{"formula": "Ag2MgGeS4", "sg": "I-4", "xc": "r2SCAN meta-GGA", "volume [Å³/atom]": 22.4}
{"formula": "SrAg2SnS4", "sg": "I222", "xc": "r2SCAN+rVV10", "bulk modulus B [GPa]": 47}
{"formula": "La4GeTe3", "sg": "Cmmm", "xc": "r2SCAN+rVV10", "theoretical band gap Eg [eV]": 0.00}
{"formula": "Pb3GeO5", "sg": "P21", "xc": "DFT (PBEsol)", "net spin moment [μ_B/atom]": 0.00}
{"formula": "Y2Mg3Zn3", "sg": "R3m", "case": "(11-23) surface", "xc": "r2SCAN meta-GGA", "specific surface energy [J/m2]": 1.19}
{"formula": "GaS (gallium monosulfide)", "sg": "R-3m", "xc": "Boltzmann equation in r2SCAN+rVV10", "relative coherence contribution to the lattice thermal conductivity at 300 K (BTE, r2SCAN) [%]": 0.23, "lattice thermal conductivity anisotropy ratio κ_max/κ_min at 300 K (BTE, r2SCAN)": 12.25, "lowest directional κL at 300 K (r2SCAN, phonon BTE) [W/m-K]": 2.70, "average phonon broadening relative to mode frequency at 300 K from the BTE with the r2SCAN functional [%]": 0.53, "isotropically averaged lattice contribution to the thermal conductivity at 300 K (vdW-corrected r2SCAN) [W/m-K]": 22.9, "experiment": "GaS (P63/mmc): thermal conductivity = 10 W/(m K) (single crystal, in the basal plane, 295 K, steady-state heat flow)"}
{"formula": "MgCdGe2P4", "sg": "I-4", "xc": "r2SCAN meta-GGA", "mass per unit volume [g/cc]": 3.79, "signed distance to the hull of all other phases (positive above) [meV per atom]": 0, "E_coh [eV/atom]": 3.30}
{"formula": "Ba3AsP2", "sg": "P-62m", "xc": "HSE06 hybrid DFT", "theoretical minimum direct energy gap [eV]": 1.29}